## BNO₄ (space group I4̄, no. 82)
GGA-PBE results
calculated energy band gap: 6.63 eV

## AuHf₂ (space group I4/mmm, no. 139), ε_biax = +2.4% in the (001) plane, all other strains zero
LDA results
calculated energy band gap: 0.00 eV

## ilmenite-type MgGeO₃, at a pressure of 12 GPa
HSE06@PBE results
calculated energy band gap: 6.36 eV
experiment: MgGeO3 (Pbca) at ambient pressure: optical gap 5.68 eV (polycrystal, 295 K, diffuse reflectance)

## rock-salt PbTe
HSE06@PBE results
calculated energy band gap: 1.00 eV
experiment: band gap 0.31 eV (direct)

## antifluorite Rb₂Se, ε_biax = +2.4% in the (001) plane, all other strains zero
HSE06@PBE results
calculated energy band gap: 2.54 eV

## wurtzite GaN, +1.5% equibiaxial strain in (0001)
HSE06@PBE results
calculated energy band gap: 3.00 eV
experiment: unstrained GaN (wurtzite, P63mc): band gap 3.5 eV

## epsilon-FeSi (space group P2₁3, no. 198)
HSE06 results
remark: doubtful: the step to a band edge, which was taken from another method's bands, may not hold here
calculated energy band gap: 1.41 eV
experiment: band gap 0.07 eV (cubic B20, single crystal, infrared reflectivity)

## Al₃InAs₄ (space group P4̄3m, no. 215)
HSE06+D3(BJ) results
calculated energy band gap: 2.19 eV

## C54 TiSi₂ (space group Fddd, no. 70), at a pressure of 12 GPa
WC results
calculated energy band gap: 0.00 eV
experiment: TiSi2 (Fddd) at ambient pressure: band gap 0 eV (a metal, no gap)

## beta-SrBr₂ (space group Fm3̄m, no. 225)
HSE06 results
calculated energy band gap: 5.45 eV

## ScLa₃N (space group Pm3̄m, no. 221)
r²SCAN results
calculated energy band gap: 0.00 eV

## Al₂InN₃ (space group P3m1, no. 156)
PBE0 results
calculated energy band gap: 3.02 eV

## 2H-SiC (space group P6₃mc, no. 186), at a pressure of 6 GPa
GGA-PBEsol results
calculated energy band gap: 2.08 eV
experiment: SiC (2H, P63mc) at ambient pressure: band gap 3.2 eV

## rock-salt HfC, +1.5% [001]/[110] shear strain
GGA-PBEsol results
calculated energy band gap: 0.00 eV

## GaAuLi₂ (space group F4̄3m, no. 216)
WC results
calculated energy band gap: 0.00 eV

## ZnGeN₂ (space group R3̄m, no. 166), +1.2% equibiaxial strain in (0001)
GGA-PBEsol results
calculated energy band gap: 0.65 eV
experiment: unstrained ZnGeN2 (Pna21): band gap 3.2 eV (powder, diffuse reflectance at room temperature)